First-principles data

1. Mg3Cd4HgSe8 [Pm, #6]: MACE-MPA-0 (machine-learned potential) formation energy -0.81 eV per atom
2. Li3MnB3O7 [P-1, #2]: PBE+U formation energy -2.62 eV per atom
3. Cu2GaTlS4 [I-4, #82]: MACE-MPA-0+D3(BJ) (machine-learned potential) formation energy -0.47 eV per atom
4. GaAl3O6 [Cm, #8]: MACE-MPA-0 (machine-learned potential) formation energy -2.87 eV per atom
5. HfWSiC [Pmmm, #47]: PBEsol (remark: doubtful: it includes the strain energy of another functional's geometry) formation energy 0.35 eV per atom
6. YTlGe [Cmcm, #63]: SCAN (remark: doubtful: it includes the strain energy of another functional's geometry) formation energy -0.48 eV per atom
7. Al2PSb [P3m1]: PBE formation energy -0.30 eV per atom
8. Ti3Nb3Al2C4 [P3m1]: r2SCAN+SOC (remark: doubtful: it includes the strain energy of another functional's geometry) formation energy -0.78 eV per atom
9. Cr3CoAs4 [P2/m, #10]: PBEsol formation energy -0.15 eV per atom
10. NbTaMo2 [P4/mmm, #123]: PET-OMAD-S (machine-learned potential) formation energy -0.14 eV per atom
11. 2H-copper scandium oxide [P63/mmc, #194]: PBEsol formation energy -2.44 eV per atom
12. Ga2AsBi [P-4m2]: MACE-MPA-0 (machine-learned potential) formation energy -0.13 eV per atom
13. GaVO4 [Cmmm]: LDA (remark: doubtful: it includes the strain energy of another functional's geometry) formation energy -2.33 eV per atom
14. Al4SbAs3 [P-43m, #215]: LDA+SOC formation energy -0.37 eV per atom
15. Sc4Ru2InAl [Pmmm, #47]: PW91 formation energy -0.60 eV per atom
16. CaGa2 [P6/mmm, #191]: PBEsol formation energy -0.51 eV per atom [observed: CaGa2 (P63/mmc): formation enthalpy = -116 kJ/mol (give or take 0.05, at 298 K, by liquid-gallium solution calorimetry)]
17. Ge5S2Se3 [R-3m]: r2SCAN+rVV10 (remark: doubtful: it includes the strain energy of another functional's geometry) formation energy -0.19 eV per atom
18. NbSi3C2Ge2 [Cm, #8]: PBEsol (remark: doubtful: it includes the strain energy of another functional's geometry) formation energy 0.06 eV per atom
19. WTi2VO8 [Pmmm]: PBEsol (remark: doubtful: it includes the strain energy of another functional's geometry) formation energy -2.62 eV per atom
20. SnGe3Se4 [Pm]: LAK (remark: doubtful: it includes the strain energy of another functional's geometry) formation energy -0.15 eV per atom
21. YIn2Cu3O6 [C2/m, #12]: MACE-MPA-0+D3(BJ) (machine-learned potential) formation energy -1.65 eV per atom
22. CsRbSnF6 [P3m1]: LAK (remark: doubtful: it includes the strain energy of another functional's geometry) formation energy -3.12 eV per atom
23. CoZn5O6 [P3m1, #156]: LAK (remark: doubtful: it includes the strain energy of another functional's geometry) formation energy -1.71 eV per atom
24. Ga4P3As [R3m, #160]: PBEsol formation energy -0.37 eV per atom